| compound | space group | system | theory | remark | net magnetic moment [μB/atom] | expt. |
|---|---|---|---|---|---|---|
| SrCu3O4 | P4/mmm | - | DFT (r2SCAN) | doubtful | 0.15 | - |
| MnRu5Ga4 | P4/mmm | - | DFT (PBEsol) | - | 0.21 | - |
| WMn2Al | P4/mmm | - | PBEsol+SOC | doubtful | 0.17 | - |
| V2Cu3Ni3 | Pmmm | - | DFT (r2SCAN) | - | 0.63 | - |
| Mn4Co8SnPb3 | Pm-3m | - | DFT (r2SCAN) | - | 1.34 | - |
| Mn2Mo2Cr3Ru | Pmmm | 3 GPa | WC | doubtful | 0.40 | - |
| MnCo2Pt5Ni2 | P2/m | - | DFT (r2SCAN) | - | 1.18 | - |
| Li3CrH6 | C2/m | - | DFT (PBEsol) | - | 0.30 | - |
| CrN | I4/mmm | +1% equibiaxial strain in (110) | hybrid DFT (HSE06) | - | 0.00 | - |
| Li7Mn5O12 | P2/m | (100) plane strained biaxially by -3%, remaining dimensions unchanged | DFT (r2SCAN) | - | 0.50 | - |
| CaRuPb2O6 | R-3 | R-3-type order, 50% pairs of dissimilar atoms | DFT (PBEsol) | - | 0.19 | - |
| FeNi4Zn3 | P4/mmm | -1% equibiaxial strain in (001) | BEEF-vdW | - | 0.43 | - |
| Pt3Ni | P4/mmm | - | AM05 | - | 0.37 | - |
| Rb4MoS4 | P-43m | +1.2% [110]/[001] shear strain | rSCAN | - | 0.22 | - |
| PtCo3Al | Imm2 | lattice parameters set to PtCu3Al values | DFT (PBEsol) | - | 0.93 | - |
| UZr2O6 | C2/m | - | OFR2 | - | 0.22 | - |
| Cs2RbCrF6 | Fm-3m | - | DFT (PBEsol) | - | 0.30 | - |
| ErHf2Ga4 | I4/mmm | - | DFT (PBEsol) | - | 0.37 | - |
| HgVS2 | Pmc21 | alternating spin-up and spin-down (100) planes | r2SCAN+D3(BJ) | - | 0.00 | - |
| Sc10CoRu | P-1 | - | hybrid DFT (HSE06) | - | 0.05 | - |
| PtPd3Ni4 | I4/mmm | +1.5% equibiaxial strain in (001) | DFT (r2SCAN) | - | 0.60 | - |
| FeNi | P4/mmm | lattice parameters set to FePt values | TPSS | - | 1.80 | unstrained Fe0.5Ni0.5 (alloy, Fm-3m): saturation moment per atom 1.65 μB (magnetisation) |
| Gd3O | P6322 | - | hybrid DFT (HSE06) | - | 6.00 | - |
| Mn2CoIn | F-43m | - | DFT (PBEsol) | doubtful | 0.49 | saturation moment per atom 0.475 μB (polycrystal, 5 K, SQUID) |